First-principles data

| Formula | Symmetry | System | Method | Remark | Result | experimental value |
|---|---|---|---|---|---|---|
| Pd5Ga | P-62m | - | mBEEF | doubtful: it includes the strain energy of another functional's geometry | formation energy per atom -0.33 eV atom⁻¹ | - |
| ScGaAlN3 | P3m1 | (0001) in-plane biaxial strain of -1.5% | rSCAN | - | theoretical smallest direct gap 2.293 eV | - |
| VSnS2Te2 | P3m1 | - | DFT (LDA) | - | theoretical E_gap 0.00 eV | - |
| rhombohedral NiF3 | R-3c | - | HISS | - | cell volume per atom 11.4 Å³ per atom | - |
| Ta3Mo5 | P4mm | - | PET-MAD-S 1.6 (machine-learned potential) | - | formation energy per atom -0.12 eV atom⁻¹ | - |
| HfCoGe2 | P4/nmm | +1.5% biaxial strain in the (110) plane | PET-OMat-S (machine-learned potential) | - | cell volume per atom 16.2 Å³ per atom | - |
| SiGe | P21 | - | DFT-PBEsol | without LO-TO splitting | ω_max(Γ) 472 cm^-1 | Si0.5Ge0.5 (diamond-type random alloy, Fd-3m): highest zone-centre phonon 490 cm⁻¹ (film, 300 K, Raman scattering) |
| Ti2InSi | P4/mmm | - | DFT-r2SCAN | - | cell volume per atom 16.6 Å³ per atom | - |
| plumbic oxide | C2/m | uniaxial [010] strain of +1% | rev-vdW-DF2 | - | density of electronic states g(E) within roughly 0.2 eV on either side of the Fermi level 0.139 states/eV per atom | - |
| LuCoC2 | Amm2 | - | DFT-HSE06 | - | lowest zone-centre optic mode frequency (negative when imaginary) 163.7 cm^-1 | - |
| tristrontium dinitride | C2/m | - | r2SCAN+D4 | - | cell volume per atom 21.1 Å³ per atom | - |
| RuGa2Al6 | P-62m | - | optB86b-vdW | - | cell volume per atom 16.1 Å³ per atom | - |
| ScAlN2 | I41/amd | at a pressure of 12 GPa | DFT-r2SCAN | without LO-TO splitting | ω_max(Γ) 689 cm^-1 | - |
| Li4Se3S | P3m1 | - | DFT-HSE06 | - | crystallographic density Dx 3.315 g/cc; nearest-neighbor distance averaged over all atoms 2.514 Å; cell length a 4.134 Å; c-axis length 10.04 Å; average of the 6 shortest interatomic distances from the Li site 2.699 Å | - |
| AuInSb | P4/nmm | - | DFT-r2SCAN | - | phonon contribution to the basal-plane electrical resistivity at 300 K 16.78 μΩ cm; e-ph resistivity at 300 K (I ∥ c) 20.40 μΩ cm; electron-phonon coupling constant λ 0.593; conduction-electron mean free path at 300 K 8.177 nm | - |
| ZrTi | P-3m1 | superlattice with a 2 + 2 repeat | DFT-r2SCAN | - | density of electronic states g(E) within roughly 0.4 eV on either side of the Fermi level 1.147 states/eV per atom; Drude plasma energy ħω_p averaged over directions 3.423 eV; free-carrier plasma energy in the ab plane 3.747 eV; bare c-axis plasma frequency ωp,c 2.659 eV; directionally averaged resistivity–mean free path product 16.20 10⁻¹⁶ Ω m²; ρλ perpendicular to the c-axis 13.78 10⁻¹⁶ Ω m² | - |